Simulation summary

[PBEsol] Ca2VN3 [C2/c], +2.25% biaxial strain parallel to (001), zero out-of-plane strain (remark: without LO-TO splitting): top zone-centre optical mode = 903 1/cm
[PBEsol] β-Si3N4 [P63/m]: minimum optical phonon frequency ω_min at the Γ point (imaginary modes negative) = 174.8 1/cm, direction-averaged optical dielectric constant = 4.269 [measured: electronic permittivity = 4]
[GW (G0W0 from PBEsol)] RbAuSe [Cmcm], +1.6% isotropic strain within the (100) plane: calculated Eg^dir = 3.122 eV
[GFN1-xTB (tight binding)] SnSi3 [Fmm2], +5.4% shear strain between [100] and [001]: minimum optical phonon frequency ω_min at the Γ point (imaginary modes negative) = 76.29 1/cm